Calculated properties

| Formula | Space group | System | measured | Theory | Remark | Result |
|---|---|---|---|---|---|---|
| LiLuC2O6 | R-3 | Ti substituting for Lu, 1 in 4 | - | r2SCAN+rVV10 | doubtful: the run may have ended in a false, metastable or unconverged electronic or spin state | calculated widest gap near the Fermi level 3.054 eV; calculated gap between filled and empty levels 0.000 eV |
| rhombohedral Y3Ag3SnSe8 | R-3m | Va_Y^{×}, 30-atom cell | - | HSE | - | calculated widest gap near the Fermi level 0.331 eV; calculated gap between filled and empty levels 0.000 eV |
| orthorhombic silver tetrathioarsenate (Ag3AsS4) | Pmn21 | Cd_Ag (site 2 of 2), 1 in 12 | - | r²SCAN | - | calculated widest gap near the Fermi level 0.692 eV; calculated gap between filled and empty levels 0.000 eV |
| triclinic Cd3Zn2Se3Te2 | P1 | As_Se (next to 4 Cd), 1 in 9 | - | r²SCAN | - | calculated widest gap near the Fermi level 0.908 eV; calculated gap between filled and empty levels 0.000 eV |
| tetragonal ordered CdSe0.8Te0.2 | I-4 | - | CdSe0.8Te0.2 (alloy, P63mc): band gap = 1.56 eV (film, optical absorption) | HSE | - | calculated widest gap near the Fermi level 1.449 eV; calculated gap between filled and empty levels 1.449 eV |
| zinc monoselenide (ZnSe) | - | Zr_Zn, 1 in 16 | undoped ZnSe (F-43m): band gap = 2.8 eV (0 K) | N12-SX | - | calculated widest gap near the Fermi level 2.281 eV; calculated gap between filled and empty levels 0.156 eV; net spin moment of the cell 1.998 μB; largest spin moment on one atom 1.173 μB |
| triclinic Ga5Al2As2Sb5 | P1 | - | - | GW (G₀W₀@r2SCAN) | - | calculated widest gap near the Fermi level 0.985 eV; calculated gap between filled and empty levels 0.985 eV |
| monoclinic Sr2CaPbS4 | P2/m | Ca_Sr^{×} (site 1 of 2), 32-atom cell | - | SCAN0 | - | calculated widest gap near the Fermi level 4.077 eV; calculated gap between filled and empty levels 4.077 eV |
| antifluorite Mg2Ge | Fm-3m | Rh substituting for Mg, 3.12% Rh | undoped Mg2Ge (Fm-3m): band gap = 0.57 eV | HSE | doubtful: a hybrid seldom loses a moment, so this one has probably kept a false state from its start | calculated widest gap near the Fermi level 0.380 eV; calculated gap between filled and empty levels 0.000 eV; net spin moment of the cell 0.000 μB; largest spin moment on one atom 0.000 μB |
| kesterite-type Cu2ZnGeTe4 | - | - | - | DFT-LDA | - | calculated widest gap near the Fermi level 0.407 eV; calculated gap between filled and empty levels 0.000 eV |
| orthorhombic Y2MnS4 | Cmc21 | O_S (site 4 of 4), 1 in 16 | - | HSE | not the ground state | calculated widest gap near the Fermi level 1.680 eV; calculated gap between filled and empty levels 1.680 eV; net spin moment of the cell 20 μB; largest spin moment on one atom 4.557 μB |
| Pb3Sn3S4Se2 | P-1 | neutral Sn-on-Pb antisite (site 1 of 2), 36-atom cell | - | HISS | doubtful: the cells may differ in a second way, such as a distortion that only some of them made, so their differences needn't come from the stated change | calculated widest gap near the Fermi level 0.468 eV; calculated gap between filled and empty levels 0.468 eV |